monoclinic V2TiBaO8 [C2/m]; SevenNet-l3i5+D3(BJ) (machine-learned potential); cell volume per atom 15.6 Å3/atom
rock salt BeS; r²SCAN; cell volume per atom 12.4 Å3/atom
MgGeO3 [P21/m]; r²SCAN+D3(BJ); cell volume per atom 11.9 Å3/atom [lab value: MgGeO3 (C2/c): volume = 10.88 Å³/atom (293 K, diffraction)]
tetragonal NiMg [P4/mmm]; PET-OMAD-S (machine-learned potential); cell volume per atom 13.7 Å3/atom
tetragonal Cu2BaS2 [I4_1/amd]; r²SCAN; cell volume per atom 25.0 Å3/atom [lab value: Cu2BaS2 (Pnma): volume = 19.51 Å³/atom (diffraction)]
GaAl5As6 [C222]; GGA-PBEsol; cell volume per atom 22.9 Å3/atom
orthorhombic Ag2AuNi5 [Fmm2]; EAM (force field); cell volume per atom 13.6 Å3/atom
beta-ZrSi; HSE; cell volume per atom 17.4 Å3/atom [lab value: volume = 17.49 Å³/atom (diffraction)]
tetragonal In2K3Br5 [I4/mmm]; BLYP; cell volume per atom 39.0 Å3/atom
cubic ZnTe [F-43m], under 6 GPa; GGA-PBEsol; cell volume per atom 25.4 Å3/atom [lab value: ZnTe (F-43m) at ambient pressure: volume = 28.08 Å³/atom (diffraction)]
tetragonal ordered AlSb0.5As0.5 [P4/mmm]; GGA-PBEsol; cell volume per atom 20.7 Å3/atom
tetragonal GaCu2BS4 [I-4]; r²SCAN; cell volume per atom 16.3 Å3/atom
monoclinic Ti2HfSc3P6 [C2/m]; HSE; cell volume per atom 17.2 Å3/atom
trigonal Be5MgS2Te4 [P3m1], -1.5% uniaxial strain parallel to [0001]; r²SCAN; cell volume per atom 21.2 Å3/atom
2H-SnS2, +0.8% uniaxial strain parallel to [11-20]; PET-OMAD-S+D3(BJ) (machine-learned potential); cell volume per atom 21.1 Å3/atom
Ru5Ge [P2/m]; GGA-PBEsol (remark: doubtful: it relaxed to a cell whose proportions differ from the given one's by over 8%); cell volume per atom 13.6 Å3/atom
omega-Zr; r²SCAN; cell volume per atom 23.1 Å3/atom [lab value: Zr (Im-3m): volume = 23.72 Å³/atom (diffraction)]
monoclinic Nb2TiSrO8 [C2/m]; HSE; cell volume per atom 15.9 Å3/atom
orthorhombic Mn2MgSe2Te [Imm2]; GGA-PBEsol (remark: not the ground state); cell volume per atom 27.0 Å3/atom
rhombohedral Al2Ga5As4Sb3 [R3m], -1.5% (10-10) biaxial strain; r²SCAN+D4; cell volume per atom 24.6 Å3/atom
tetragonal SnNiAu2 [P4/mmm]; r²SCAN; cell volume per atom 16.7 Å3/atom
monoclinic RhYC2 [C2]; HSE12+SOC; cell volume per atom 13.2 Å3/atom
rhombohedral ordered Mg0.5Zn0.5Se [R-3m], -2.4% (10-10) biaxial strain; SCAN+rVV10; cell volume per atom 18.9 Å3/atom
orthorhombic ZnSnBaSb2 [Cmc2_1]; HSE; cell volume per atom 31.6 Å3/atom